Simulation summary

Ti3Sn (Pm-3m, No. 221)
functional: rSCAN
remark: doubtful
mean carrier speed at the Fermi energy: 2.039 10⁵ m/s

BaCu4Se3 (Cmcm, No. 63), (100) biaxial strain, ε = -1.5%
functional: DFT (PBEsol)
average DOS within approximately ±0.4 eV of the Fermi level: 0.083 states/eV per atom
E_strain: 2.953 meV atom⁻¹
mean in-plane stress (negative in compression): -1.616 GPa

CaIn2Te4 (I422, No. 97)
functional: MS-B86bl
E_f: -0.67 eV per atom

SrHg5P4 (P-3m1, No. 164)
functional: SOGGA
cell volume per atom: 22.1 Å^3/atom

Pt2FePd (Imm2)
functional: DFT-LDA
average DOS within approximately ±0.2 eV of the Fermi level: 1.228 states/eV per atom
mean carrier speed at the Fermi energy: 3.037 10⁵ m/s
degree of spin polarisation around EF: -10.53 %
largest local magnetic moment (spin contribution): 2.935 μB

Magnéli phase Ti9O17, (010) biaxial strain, ε = +1%
functional: DFT (r2SCAN)
cell volume per atom: 10.6 Å^3/atom
measured: unstrained Ti9O17 (P-1): volume 10.45 Å³/atom (diffraction)

Ta2In2C (R-3m, No. 166)
functional: PET-OMAD-S (machine-learned potential)
incompressibility: 134 GPa

Y2CoNi4Si3 (P-4m2)
functional: DFT (PBEsol)
average DOS within approximately ±0.2 eV of the Fermi level: 0.826 states/eV per atom
degree of spin polarisation around EF: -21.04 %
largest local magnetic moment (spin contribution): 1.495 μB

KIrS2 (P-3m1, No. 164)
functional: DFT (PBEsol)
E_f: -0.75 eV per atom

Ge3Si3N8 (R3, No. 146), (0001) biaxial strain, ε = -0.75%
functional: DFT (PBEsol)
cell volume per atom: 10.3 Å^3/atom

Au4CdHgBr8 (Amm2, No. 38), with the lattice vectors of Ag4CdHgBr8
functional: DFT (r2SCAN)
average nearest-neighbor distance: 2.508 Å
average of the 4 shortest interatomic distances from the Au site: 2.685 Å

FeMnPtPd2Ni3 (Pm, No. 6), P = 6 GPa
functional: DFT (r2SCAN)
magnetic moment per atom: 1.24 μ_B/atom